Cs2SnCl4I2 (I4/mmm); DD-r2SCANH; theoretical smallest direct gap 3.495 eV; median optical transition energy 10.35 eV
SnGeS3, 2D form, +1% equibiaxial in-plane strain; LDA; ionisation energy 5.79 eV
NiAg3 (P63/mmc); EAM (force field) (remark: without LO-TO splitting); top zone-centre optical mode 196 1/cm
MgBi2O4 (C2/m, #12), under 4.5 GPa pressure; GAM; theoretical smallest direct gap 2.365 eV
W2Ru5Ni (Amm2, #38); PBEsol; Debye temperature from elastic wave velocities 485.9 K
Mg4SiGe3P2As6 (P1), +1.5% uniaxial strain along [001]; HSE06; theoretical electronic band gap 1.84 eV
WAl2Mo2C5 (R3m, #160); PBEsol; average volume per atom 10.0 Å^3/atom
NiSb4Te7 (P-3m1), at 4 GPa; r2SCAN+rVV10 (remark: doubtful: the average over energy may be far from the value at the Fermi level itself, and can even change the other way); average DOS within approximately ±0.4 eV of the Fermi level 0.438 states/eV per atom
LaYO3 (Imma, #74); PBEsol; Debye temperature from elastic wave velocities 418.1 K
Cs2PbCl5Br (I4mm, #107); PBEsol; average electron effective mass 0.40 mₑ
SiN2 (Pa-3), -2.4% uniaxial strain along [001]; r2SCAN (remark: doubtful); harmonic average of the effective mass of holes over crystal directions 0.715 mₑ
W3Mo4 (Fmm2, #42), +1.6% axial strain in the [001] direction; MACE-MPA-0 (machine-learned potential); E_strain 4.146 meV per atom; longitudinal stress in uniaxial tension (+) or compression (−) 5.205 GPa
MgAg5 (P-62m, #189); r2SCAN; formation enthalpy -0.08 eV/atom
Ti3VC3 (Cmcm, #63); HISS; theoretical electronic band gap 0.00 eV
Ti3Ir2NiIn2Si (Amm2, #38); SevenNet-l3i5 (machine-learned potential); formation enthalpy -0.64 eV/atom
GeSn2Zn3O6 (P4mm), at 2 GPa; SCAN+rVV10; theoretical smallest direct gap 2.082 eV
post-perovskite MgGeO3 (Cmcm, #63), ε_biax = -1% in the (001) plane; MN15; theoretical electronic band gap 7.33 eV [experiment: unstrained MgGeO3 (Pbca): optical gap = 5.68 eV (polycrystal, 295 K, diffuse reflectance)]
LaZnIn (P63mc, #186); OFR2; average DOS within approximately ±0.2 eV of the Fermi level 0.151 states/eV per atom
Mn3O (P6322); HSE06 (remark: not the ground state); theoretical electronic band gap 0.00 eV
LaLuAsBi (R3m, #160), ε_biax = +3% in the (0001) plane; r2SCAN; cell parameter a 4.489 Å; c 20.97 Å; ρ 8.139 g cm⁻³; average distance from each atom to its closest neighbor 3.055 Å; smallest first-neighbour distance of bismuth 3.122 Å; d_max from Bi to its first coordination shell 3.298 Å
CuInW2O8 (C2/c, #15); PET-MAD-S 1.6 (machine-learned potential); average volume per atom 11.6 Å^3/atom [experiment: volume = 11.68 Å³/atom (diffraction)]
Pb3Mg2Se2Te3 (Immm, #71); r2SCAN; average volume per atom 29.5 Å^3/atom
cubic PbHfO3 (Pm-3m, #221); HSE06; cell parameter a 4.115 Å; ρ 10.34 g cm⁻³; average distance from each atom to its closest neighbor 2.228 Å
Na2PdBr6 (R-3, #148), lattice fixed to that of Na2PdCl6; PET-MAD-S 1.6+D3(BJ) (machine-learned potential); C44 24.96 GPa; VRH Poisson's ratio 0.358
Lu6Ga2N (Fm-3m, #225); WC; average DOS within approximately ±0.2 eV of the Fermi level 0.803 states/eV per atom
CuCr5Se8 (F-43m, #216); r2SCAN; formation enthalpy -0.75 eV/atom
TeS (P1, #1), under 0.5 GPa pressure; PET-OMAD-S (machine-learned potential); average volume per atom 25.5 Å^3/atom
Zr4TaGe3 (I4/mcm, #140); PBEsol; formation enthalpy -0.80 eV/atom
CdTaNi2 (P4/mmm, #123); HSEsol; average volume per atom 14.5 Å^3/atom
Ti4RuFe3 (I4/mmm, #139); vdW-DF3-opt1; average DOS within approximately ±0.4 eV of the Fermi level 0.470 states/eV per atom
V3CuN (Pm-3m, #221); r2SCAN; average volume per atom 11.6 Å^3/atom
Hf2SnS5Te (P3m1, #156); rev-vdW-DF2; average volume per atom 23.5 Å^3/atom